Calculated properties

At the revPBE+D3(BJ) level, hexagonal ordered Mg0.5Zn0.5O in P-6m2 (-0.8% uniaxial strain along [0001]) shows a volume of 11.3 Å³/atom.

According to PET-MAD-S 1.6 (machine-learned potential), face-centered tetragonal indium (+2.4% biaxial strain in the (001) plane) has a volume of 26.4 Å³/atom. In the lab, unstrained In (I4/mmm) shows a volume of 26.02 Å³/atom (diffraction).